First-principles data

La5V2O12 in C2 by r2SCAN+U => density 5.73 g cm⁻³, E_compound − E_competing phases 26 meV atom⁻¹
KSbSn in No. 186, temperature: 600, bands: hse06, carriers: electrons, doping: 19 by strained cells' stresses (r2SCAN) => longitudinal elastic stiffness given to AMSET 44 GPa
BiCrO6PbTi in No. 146 by r2SCAN+U => net spin moment 0.00 μB per atom
Cu2Se3Si in No. 9 by DFT (r2SCAN) => V/N 20.7 Å3/atom
C6Ca in No. 65 by DFT (r2SCAN) => theoretical electronic band gap 0.00 eV; vs expt.: C6Ca (R-3m): band gap 0 eV (a metal, no gap)
AlF6Ga(110) in No. 12 by DFT (r2SCAN) => E_surf 0.79 J/m²
Al2Tc in No. 180 by DFT (r2SCAN) => ΔEf -0.48 eV per atom
TlPO3 (thallium metaphosphate) in No. 19, (001) surface by DFT (r2SCAN) => ionization potential 6.23 eV
As2Bi2Cs5In2Rb in No. 12 by r2SCAN+rVV10 => Debye velocity vD 1.25 km/s, fastest elastic wave speed in any crystal direction 2.58 km/s, lowest elastic wave velocity along any direction 0.80 km/s, acoustic impedance Z (polycrystal) 10.5 MRayl, Cahill's glass limit of the phonon thermal conductivity at 300 K 0.20 W m-1 K-1
AgIrS2 in No. 166 by r2SCAN, on the structure from HSE06, of the electrons alone, at long wavelengths => r2SCAN refractive index 3.257, r2SCAN birefringence 0.110
WO3 in P21 by DFT (r2SCAN) => net spin moment 0.00 μB per atom
RuScZr7 in No. 146 by DFT (r2SCAN) => density 6.56 g cm⁻³, E_compound − E_competing phases 47 meV atom⁻¹, atomization energy per atom 5.69 eV per atom, DOS(EF) 1.19 per eV per atom
Nd2Zr2O7 (neodymium zirconate) in No. 227 by DFT (r2SCAN) => shear modulus G 94 GPa, E-modulus 240 GPa; vs expt.: shear modulus 86 GPa (powder), Young's modulus 219 GPa (powder)
InGaSe2 in P63mc by HSE06+D3 => ΔEf -0.61 eV per atom
CdCl6In2 in No. 146 by r2SCAN+rVV10 => ΔEf -1.27 eV per atom
AlLaO6W in No. 149 by DFT (r2SCAN) => net spin moment 0.00 μB per atom
Br3O3Ta2 in No. 38, gap: G0W0, wavelength: 589, thickness: 500 by G₀W₀@r2SCAN => theoretical G0W0 band gap to which the spectrum is shifted 2.54 eV, theoretical Eg (G0W0) 2.54 eV
B4BiHf2O12Tl in No. 2 by hybrid DFT (HSE06) => theoretical electronic band gap 4.48 eV
RuTeSe in Pmn21 by HSE06 with spin-orbit coupling => bandgap calculated using HSE06 with SOC 1.25 eV, HSE06 spin-splitting energy ΔE at the VBM 21 meV, CB-edge spin splitting Δc from HSE06 29 meV, valley splitting Δv of the valence band edge at the HSE06 level 0.000 meV, Eg^dir − Eg (HSE06+SOC) 0.31 eV
CuGa4Sc(114) in No. 139 by DFT-PBEsol => E_surf 1.10 J/m²
Cs3GaS3 in C2/m, (10-1) surface by DFT (r2SCAN) => E_surf 0.20 J/m²
Ga6InN7 in No. 119 by hybrid DFT (HSE06) => ΔEf -0.44 eV per atom
AgAs2 in No. 12 by hybrid DFT (HSE06) => V/N 23.6 Å3/atom
Cu2LuP3Zn2 in No. 166 by hybrid DFT (HSE06) => theoretical electronic band gap 0.00 eV